crystal, space group, method, remark, volume [Å³ per atom], observed
W4TaTi, Cmmm, r2SCAN meta-GGA, -, 16.2, -
MnTi4Te4, I4/m, MACE-MPA-0 (machine-learned potential), -, 21.5, -
Hf2TaS4Se2, Cm, r2SCAN+D3(BJ), -, 22.2, -
Cu2SrSi2, I4/mmm, DFT (PBEsol), -, 16.8, volume = 17.64 Å³/atom (diffraction)
YLu3Zn4P4O4, Pm, r2SCAN meta-GGA, -, 16.0, -
CuAgLa2, Pmn21, SevenNet-0 (machine-learned potential), doubtful: it relaxed to a cell whose proportions differ from the given one's by over 8%, 27.2, -
ordered Sc0.6In0.2Ga0.2N, Imm2, PET-MAD-S 1.6 (machine-learned potential), -, 11.3, -
TiF, R-3m, rVV10, -, 13.4, -
Ca2PbSrBa4Se6S2, P1, r2SCAN meta-GGA, -, 31.5, -
Cr5V, Cmmm, MACE-MPA-0 (machine-learned potential), -, 12.0, -
SnGe, F-43m, DFT (PBEsol), -, 28.5, -
ZrS, P4/nmm, MACE-MPA-0 (machine-learned potential), -, 18.1, volume = 19.88 Å³/atom (diffraction)
RuV8, I4/mmm, r2SCAN+SOC, -, 13.2, -
delafossite InAgO2, -, DFT (PBEsol), -, 14.6, volume = 14.63 Å³/atom (diffraction)
Ga4Rh, P-421c, PET-OMat-S (machine-learned potential), -, 16.8, -
Cs3KAg2SbAs, Pm, optB86b-vdW, -, 36.7, -
Sc5In3C4S4, Cm, DFT (PBEsol), -, 15.5, -
BeCd3Te3Se, R3m, DFT (PBEsol), -, 29.3, -
KNa2GaH6, Fm-3m, r2SCAN+D3(BJ), -, 13.9, -
InGaS2, I4/mcm, PET-OMat-S (machine-learned potential), -, 24.2, -
Ag2Au5, C2/c, r2SCAN meta-GGA, -, 17.5, -
GaFeZr4, P4/mcc, r2SCAN+rVV10, -, 19.5, -
SrCaGeS4, Fdd2, HSE06 hybrid DFT, -, 26.4, -
Ga2AlSb3, P63mc, DFT (PBEsol), -, 28.7, -